C11: calculated and measured

rock-salt KCl. Calculations give 38.9 GPa with BEEF-vdW, 49.35 GPa with SevenNet-0+D3(BJ) (machine-learned potential), 38.9 GPa with PBE0, 59.83 GPa with LDA, 43.66 GPa with PBEsol, 45.68 GPa with PBE+D3(BJ), 45.92 GPa with r²SCAN and 32.3 GPa with BLYP. Experiment gives 40.5 GPa (298 K, isothermal) and 40.32 GPa (single crystal).

zinc-blende InP. Calculations give 98.1 GPa with r²SCAN, 102 GPa with PBE0, 100.3 GPa with LDA, 86.95 GPa with PBE, 101 GPa with HSE06, 94.6 GPa with PBEsol, 96.1 GPa with MS2 and 82.8 GPa with revPBE. Experiment gives 102.2 GPa (zinc-blende, single crystal, 298 K, average of three measurements, ultrasound velocity), 102 GPa (cubic, single crystal, 298 K), 101.1 GPa (zincblende, 300 K) and 101 GPa.

CsCl-type YMg. Calculations give 62.3 GPa with PBE0, 53.65 GPa with PBEsol, 51.54 GPa with PET-OMAD-S (machine-learned potential), 60 GPa with r²SCAN, 60.76 GPa with HSE06, 47.2 GPa with BLYP, 51.4 GPa with PET-OMat-S (machine-learned potential) and 52.1 GPa with revPBE. In the lab it is 53.3 GPa.

akimotoite (MgSiO3) (R-3). Calculations give 468 GPa with PBE0, 465.1 GPa with r²SCAN, 438.4 GPa with PBEsol, 430 GPa with optB88-vdW, 435 GPa with revPBE+D3, 461.8 GPa with LDA, 406 GPa with BLYP and 416.6 GPa with PBE. Measurements give 472 GPa (ilmenite, single crystal) and 457 GPa (single crystal, Brillouin spectroscopy at room conditions).